{"formula": "gamma''-iron mononitride", "xc": "PBEsol", "lattice constant a [Å]": 4.175, "expt.": "a = 4.307 Å (diffraction)"}
{"formula": "orthorhombic NiCuCoRh", "sg": "Pmm2, orthorhombic", "xc": "r2SCAN", "net magnetic moment μ [μB/atom]": 0.96}
{"formula": "trigonal WSSe", "sg": "P-3m1, trigonal", "case": "As incorporated on the S sublattice (As_S), on 1 of 8 sublattice sites", "xc": "PBE+D3(BJ)", "lattice constant a [Å]": 3.228, "unit-cell edge length c [Å]": 12.35, "mean dopant-site bond length (CN = 3) [Å]": 2.529, "relative change in mean atomic volume [%]": 0.028}
{"formula": "rutile-type zirconia", "case": "neutral O monovacancy (V_O), O-rich case, periodic cell with 24 atoms", "xc": "PBE", "formation enthalpy [eV]": 6.74}
{"formula": "rhombohedral SnCdS3", "sg": "R3m, rhombohedral", "case": "2D slab, 3 monolayers", "xc": "LDA", "remark": "doubtful", "workfunction [eV]": 6.78}
{"formula": "FeSi-type ZrSb", "case": "(001) face, t_film = 8.4 Å", "xc": "PBEsol", "density of electronic states g(E) within roughly 0.4 eV on either side of the Fermi level [states/eV per atom]": 0.645}
{"formula": "tetragonal strontium magnesium tungstate", "sg": "I4/m, tetragonal", "case": "neutral Mg monovacancy (V_Mg), 40-atom host supercell, chemical potentials taken from the elemental phases", "xc": "r2SCAN", "formation enthalpy [eV]": 10.05}
{"formula": "trigonal ordered Ga0.5Al0.5P0.875As0.125", "sg": "P3m1, trigonal", "xc": "MACE-MPA-0 (machine-learned potential)", "formation enthalpy [eV per atom]": -0.51}
{"formula": "monoclinic PtHfS4", "sg": "P2/m, monoclinic", "case": "2D slab, 1 layer thick", "xc": "PBE+D3(BJ)", "remark": "doubtful: the cell's symmetry or starting geometry may have kept it from a lower structure", "hole effective mass (harmonic mean over directions) [m_0]": 0.695}
{"formula": "Pb2SnBr2I4", "sg": "P3m1", "case": "Cl substituting for Br (next to 3 Pb), 1 in 8", "xc": "PBE+D3", "remark": "doubtful: it includes the strain energy of another functional's geometry", "ΔE_sub [eV]": -0.16}
{"formula": "Ga5P2AsSb2", "sg": "Cm", "case": "neutral Ga-on-Sb antisite (site 2 of 2), 30-atom cell, from the pure elements", "xc": "MACE-MPA-0 (machine-learned potential)", "formation enthalpy [eV]": 0.66}
{"formula": "tetragonal ordered In0.625Ga0.375N", "sg": "P-4, tetragonal", "case": "neutral In monovacancy (V_In) (site 4 of 4), 32-atom host supercell, chemical potentials taken from the elemental phases", "xc": "PBE+D3", "remark": "doubtful: it includes the strain energy of another functional's geometry", "formation enthalpy [eV]": 5.53}
{"formula": "cubic SnLi2Pb", "sg": "Fm-3m, cubic", "case": "(110) face, t_film = 9.9 Å", "xc": "PBE", "average nearest-neighbor distance [Å]": 3.002, "distance between the top and bottom atomic planes of the slab [Å]": 7.743, "smallest interatomic separation [Å]": 2.949}
{"formula": "BiSbTe3", "sg": "P2/m", "xc": "PBE+D3(BJ)", "average spacing between adjacent layers [Å]": 10.06}
{"formula": "monoclinic GaInAl4N6", "sg": "Cm, monoclinic", "xc": "PET-MAD-S 1.6 (machine-learned potential)", "volume [Å^3/atom]": 11.3}
{"formula": "orthorhombic titanium orthosilicate", "sg": "Cmmm, orthorhombic", "xc": "PBE", "lowest optical phonon frequency at Γ (imaginary shown as negative) [cm^-1]": 68.62}